Calculated properties

PBE+D3(BJ) run on MgCdCl4, 2D sheet, in-plane uniaxial ε = +2%, ⊥ shortest lattice translation finished: calculated min. direct gap = 4.457 eV
SevenNet-0 (machine-learned potential) run on KNbO3 [R-3] finished: enthalpy of formation = -2.46 eV per atom [experimental value: KNbO3 (orthorhombic perovskite, Amm2): formation enthalpy -1336 kJ/mol (powder, 298 K, oxide melt solution calorimetry with thermochemical cycle)]
DFT-PBEsol run on ScNbSi4 [I4/mmm] finished: average volume per atom = 17.1 A^3/atom
DFT-PBEsol run on tetragonal Cu3AsSe4 [I-42m], +0.75% strain applied along the [001] axis finished: average volume per atom = 21.1 A^3/atom